First-principles data

r2SCAN meta-GGA run on Rb2CdSnTe4 in I-42m, tetragonal finished: cell volume per atom = 37.4 A^3/atom
WC run on AgPbSeF in P4/nmm, tetragonal, +1% biaxial strain in the (001) plane finished: theoretical minimum direct band gap = 1.520 eV
r2SCAN meta-GGA run on Cs2TlCl5 in I4mm, tetragonal, -1.5% uniaxial strain along [110] finished: cell volume per atom = 36.8 A^3/atom; vs measured: unstrained Cs2TlCl5 (Pnma): volume 32.49 Å³/atom (diffraction)
HSE06 hybrid DFT run on Ca5Mn5O13 in P4/m (remark: not the ground state) finished: maximum atom-resolved spin moment = 3.383 μB
HSE06 hybrid DFT run on YNi2TaO6 in R3, rhombohedral finished: bulk elastic modulus = 169 GPa
GGA-PBEsol run on SnV2Te4 in C2/m, monoclinic finished: average distance from the Sn site to its 8 nearest neighbors = 3.256 Å
GGA-PBEsol run on Sr3Sb2O8 in R-3m (remark: doubtful) finished: m_h* (harmonic average over directions) = 2.335 m0
WC run on Cu4Se3 in I41/amd (remark: doubtful: the average over energy may be far from the value at the Fermi level itself, and can even change the other way) finished: N(E) within ~0.4 eV of E_F = 0.390 states/eV per atom
HSE06 hybrid DFT run on TiNb2Ga3 in Cmmm, orthorhombic finished: N(E) within ~0.2 eV of E_F = 0.294 states/eV per atom, Hill-averaged shear modulus G_H = 65.57 GPa, VRH Young's modulus = 171.7 GPa, Poisson's ratio (Hill) = 0.309, polycrystalline longitudinal sound velocity = 5.562 km/s, polycrystalline shear wave velocity = 2.924 km/s
AM05 run on CaCo2As2 in I4/mmm, tetragonal finished: magnetic moment = 0.26 μ_B/atom
SevenNet-l3i5 (machine-learned potential) run on Rh8Cu in I4/mmm, +1.5% shear strain between [001] and [100] finished: E_strain = 1.394 meV per atom, τ = 2.124 GPa
r2SCAN meta-GGA run on Cd4HgS5 in R-3m, rhombohedral finished: cell volume per atom = 20.5 A^3/atom
HSE06+D3 run on C24H16S2 in P2_1/c, monoclinic, at 1 GPa finished: lattice parameter a = 5.942 Å, unit cell dimension b = 7.287 Å, lattice parameter c = 18.41 Å, volumetric mass density = 1.577 g/cm3, average nearest-neighbor distance = 1.201 Å, shortest center-to-vertex distance in the C coordination polyhedron = 1.082 Å; vs measured: C24H16S2 (P21/c): a = 6.148, b = 7.535 Å (single crystal, 293 K, single-crystal X-ray diffraction, on the paper's own axes)
r2SCAN meta-GGA run on La4Ni6Au2SiGe7 in I-42m, tetragonal, -1% biaxial strain in the (001) plane finished: N(E) within ~0.4 eV of E_F = 0.525 states/eV per atom, E_strain = 1.893 meV per atom, mean in-plane normal stress in the tension-positive convention = -1.629 GPa
HSE06 hybrid DFT run on HgMg2Zn2SeTe4 in Cm, +2% biaxial strain in the (010) plane finished: theoretical minimum direct band gap = 0.962 eV
rev-vdW-DF2 run on VPt2S2Se4 in P-3m1, trigonal, spins alternating (0001) planes finished: theoretical electronic band gap = 0.00 eV
DFT-LDA run on V8Pt in I4/mmm, tetragonal (remark: doubtful: it includes the strain energy of another functional's geometry) finished: formation energy per atom = -0.20 eV per atom
AM05 run on LiRuSe3 in R-3, rhombohedral finished: N(E) within ~0.2 eV of E_F = 0.808 states/eV per atom
BEEF-vdW run on MnFeCo3Ni3 in Cccm, orthorhombic, +2% biaxial strain in the (001) plane finished: magnetic moment = 1.58 μ_B/atom
PET-MAD-S 1.6 (machine-learned potential) run on Pd8SbP2 in C2/m, monoclinic finished: cell volume per atom = 15.4 A^3/atom
GGA-PBEsol run on SbN3 in R3, rhombohedral finished: theoretical electronic band gap = 0.50 eV
GGA-PBEsol run on Fe2Pt2Pd5 in C2/m, spins alternating (010) planes finished: cell volume per atom = 14.1 A^3/atom
SCAN run on Mn6BSi2 in P-62m, hexagonal, spins alternating (0001) planes finished: N(E) within ~0.2 eV of E_F = 0.497 states/eV per atom, spin polarisation of the electronic states near the Fermi level = 88.18 %, maximum atom-resolved spin moment = 3.244 μB, total energy relative to the ferromagnetically initialized calculation = 24.66 meV per Mn atom
r2SCAN meta-GGA run on SrCuO6I in P-31c, trigonal, -3% biaxial strain in the (0001) plane, other dimensions held finished: average nearest-neighbor distance = 1.940 Å, shortest center-to-vertex distance in the Sr coordination polyhedron = 2.470 Å, longest Sr bond length in the first coordination shell = 2.470 Å